[HSE06@PBE] KNaTaNbO₆ [Pmmm, orthorhombic]: calculated band gap Eg = 3.72 eV
[DFT (PBE)] LuScSi₂O₇ [C2, monoclinic], under biaxial strain of -0.8% in the (010) plane: directional harmonic mean hole mass ⟨1/mh*⟩⁻¹ = 2.897 mₑ, energy relative to the unstrained structure = 1.293 meV/atom, mean in-plane stress (negative in compression) = -2.107 GPa
[revPBE] AgAl4 [P-6m2]: DOS near EF (about ±0.2 eV) = 0.365 states/eV per atom
[DFT (r2SCAN)] magnesium cadmium zinc oxide Mg₂CdZnO₄ [P4/mmm, tetragonal]: second-order elastic constant C13 = 116.2 GPa, second-order elastic constant C33 = 261.1 GPa, second-order elastic constant C44 = 96.05 GPa, VRH Poisson's ratio = 0.278, isotropic aggregate VP = 7.017 km s⁻¹, vt (polycrystal) = 3.888 km s⁻¹
[optB88-vdW] MgCdSnGeO₆ [R3, rhombohedral], under biaxial strain of +3% in the (0001) plane: directional harmonic mean hole mass ⟨1/mh*⟩⁻¹ = 2.164 mₑ
[DFT (PBEsol)] platinum germanide Pt₂Ge [Pnma, orthorhombic]: DOS near EF (about ±0.4 eV) = 0.256 states/eV per atom
[DFT (r2SCAN)] TiTaNb2Ir8 [R3m]: atomic volume = 16.1 Å^3/atom
[optB88-vdW] Ni-Cu compound Ni₂Cu₃ [C2/m, monoclinic], -3% strain applied along the [100] axis (remark: doubtful: the average over energy may be far from the value at the Fermi level itself, and can even change the other way): DOS near EF (about ±0.2 eV) = 0.742 states/eV per atom
[PBE+U] potassium copper manganese fluoride K₂CuMnF₆ [P4mm, tetragonal]: ΔHf = -2.71 eV per atom
[DFT (PBEsol)] BaNi₂AsSb [I4mm, tetragonal], uniaxial ε_[001] = +4.5%, ε⊥ = 0: DOS near EF (about ±0.2 eV) = 0.727 states/eV per atom, energy relative to the unstrained structure = 6.623 meV/atom, axial stress under uniaxial loading (tensile positive) = 2.328 GPa
[DFT (PBE)] ZrSiO₄ [Cmmm, orthorhombic]: mass per unit volume = 4.810 g/cm³, average nearest-neighbour interatomic distance = 1.867 angstrom, lattice parameter a = 6.413 angstrom, unit-cell edge length b = 6.613 angstrom, cell length c = 2.984 angstrom, average Zr-site bond length (6 nearest neighbors) = 2.087 angstrom [experimental value: ZrSiO4 (zircon, I41/amd): density 4.69 g/cm³ (single crystal)]
[DFT-LDA] Sn3VS8 [Pmm2]: DOS near EF (about ±0.4 eV) = 0.435 states/eV per atom, maximum atom-resolved spin moment = 0.000 μB
[r2SCAN+rVV10] niobium molybdenum nitride NbMoN₂ [P6̄m2, hexagonal], at 2.5 gigapascals: DOS near EF (about ±0.2 eV) = 0.431 states/eV per atom, average band velocity magnitude at EF = 5.001 10⁵ m/s
[DFT (PBEsol)] SiHfO₄ [Cmmm, orthorhombic]: static relative permittivity = 21.8 [experimental value: SiHfO4 (I41/amd): static permittivity 9.71 (powder, LCR meter at 1 MHz)]
[DFT (PBEsol)] MgGeN2 [R-3m], +2% biaxial strain in the (0001) plane, other dimensions held (remark: without LO-TO splitting): highest phonon wavenumber at q = 0 (without LO–TO splitting) = 637 1/cm
[PW91] Pb₄GeSe₃Te₂ [Cm, monoclinic], at the lattice parameters of Pb₄SnSe₃Te₂: directional harmonic mean hole mass ⟨1/mh*⟩⁻¹ = 0.202 mₑ
[DFT (PBEsol)] rock salt PbSe, +1.6% strain applied along the [110] axis (remark: without LO-TO splitting): highest phonon wavenumber at q = 0 (without LO–TO splitting) = 51 1/cm [experimental value: unstrained PbSe (Fm-3m): zone-centre TO phonon 5.4 meV (far-infrared reflection)]
[MACE-MPA-0 (machine-learned potential)] Mn2Ni4ZnGe [C2/m]: atomic volume = 12.1 Å^3/atom
[DFT (PBEsol)] ScZnAlO4 [R3m]: lattice parameter a = 3.211 angstrom, cell length c = 25.20 angstrom, mass per unit volume = 4.457 g/cm³, average nearest-neighbour interatomic distance = 1.922 angstrom
[DFT (PBEsol)] RbInS2 [I-42d]: conduction-band effective mass = 0.31 mₑ
[HSE06@PBE] lead magnesium sulfide PbMgS₂ [P3m1, trigonal]: calculated band gap Eg = 1.83 eV
[MACE-MPA-0+D3(BJ) (machine-learned potential)] sodium lithium niobium oxide NaLiNb₂O₆ [R3, rhombohedral]: ΔHf = -2.63 eV per atom
[hybrid DFT (HSE06)] Ga₃SbTe₆, two-dimensional crystal: calculated band gap Eg = 0.63 eV
[DFT (PBEsol)] BaGaBO₃H₂ [P6₃/m, hexagonal], at the lattice parameters of BaGaBO₃F₂: conduction-band effective mass = 0.66 mₑ
[LAK] Sc-Ag compound ScAg₂ [I4/mmm, tetragonal]: DOS near EF (about ±0.2 eV) = 0.348 states/eV per atom, average band velocity magnitude at EF = 5.771 10⁵ m/s
[rev-vdW-DF2] Ta-W compound TaW [Cmmm, orthorhombic] (remark: without LO-TO splitting): highest phonon wavenumber at q = 0 (without LO–TO splitting) = 196 1/cm
[GFN1-xTB (tight binding)] fluorite-type CoSi₂ (remark: without LO-TO splitting): highest phonon wavenumber at q = 0 (without LO–TO splitting) = 336 1/cm
[DFT-LDA] CaFCl [P4/nmm, tetragonal], under biaxial strain of +1.5% in the (001) plane: energy relative to the unstrained structure = 2.045 meV/atom, mean in-plane stress (negative in compression) = 1.389 GPa
[DFT (PBE)] Bi₂Te₂Se, two-dimensional crystal, at the lattice parameters of Bi₂Te₂S: average nearest-neighbour interatomic distance = 3.036 angstrom, out-of-plane distance between the outermost atoms = 7.517 angstrom, average Se-site bond length (3 nearest neighbors) = 2.896 angstrom
[PBE0] Mn2P2S3Se3 [Cm], -1.5% biaxial strain in the (001) plane, other dimensions held (remark: doubtful: the step to a band edge, which was taken from another method's bands, may not hold here): calculated band gap Eg = 2.93 eV
[DFT (PBE)] cubic PdSe₂, under biaxial strain of -0.8% in the (111) plane: atomic volume = 20.4 Å^3/atom [experimental value: unstrained PdSe2 (Pbca): volume 21.20 Å³/atom (diffraction)]
[DFT (PBE)] β-LiPb [Pm3̄m, cubic], uniaxial ε_[110] = -3.6%, ε⊥ = 0: DOS near EF (about ±0.2 eV) = 0.334 states/eV per atom, average band velocity magnitude at EF = 13.94 10⁵ m/s